Simulation summary

We ran DFT-HSE06 on NaCl (sodium chloride) and found that its elastic constant C33 is 50.7 GPa, its elastic constant C44 is 13.1 GPa and its elastic constant C66 is 13.1 GPa. As measured, it has a C44 of 12.66 GPa (single crystal) and a C66 of 12.8 GPa (single crystal). When Tl2CdSnSe4 (I-42m) is calculated with vdW-DF3-opt2, the volume is 28 Å³ per atom. When Co2SiO4 (Pnma) is calculated with r2SCANh, the volume is 10 Å³ per atom. Experiment gives it a volume of 10.56 Å³/atom (diffraction). We ran BEEF-vdW on orthorhombic Ca1 O3 Pt1 (Cmcm) and found that its volume is 12 Å³ per atom. Experimentally, it has a volume of 11.40 Å³/atom (diffraction). When orthorhombic yttrium orthoferrite (Pnma) is calculated with DFT-PBEsol (remark: in its own antiferromagnetic order), the magnetic moment is 0.0 μB per atom. When rhombohedral bismuth selenide is calculated with DFT-PBE, the formation energy is -0.4 eV per atom. Experiment gives it a formation enthalpy of -140.2 kJ/mol (298 K). We ran revTPSS on MnP-type iridium monosilicide and found that its volume is 14 Å³ per atom. Experiment gives it a volume of 13.99 Å³/atom (diffraction). When orthorhombic SbSBr (antimony sulfobromide) (Pnma) is calculated with OFR2, the lattice constant a is 8.307 Å, the lattice constant b is 3.926 Å and the lattice constant c is 9.888 Å. Measurements on it find a = 8.2, b = 3.95, c = 9.7 Å (diffraction, on the paper's own axes). We ran DFT (LDA) on tetragonal As2 La1 Pd2 (I4/mmm) and found that its lattice constant a is 4.249 Å and its lattice constant c is 10.278 Å. When CdCl2-type cobalt chloride (at the r2SCAN+U+rVV10 geometry) is calculated with PBE0, the calculated band gap is 5.0 eV. When it is measured, the optical gap is 3.35 eV (single crystal, charge-transfer absorption edge). When BaPd(IO3)4 (P1) is calculated with r2SCAN+rVV10, the lattice constant a is 5.670 Å, the lattice constant b is 7.260 Å, the lattice constant c is 7.997 Å, the cell angle α is 105.63 degrees, the cell angle β is 93.33 degrees and the cell angle γ is 112.55 degrees. We ran r2SCAN+D3 on celestine (strontium sulfate) and found that its volume is 13 Å³ per atom. In the lab, it shows a volume of 12.83 Å³/atom (diffraction).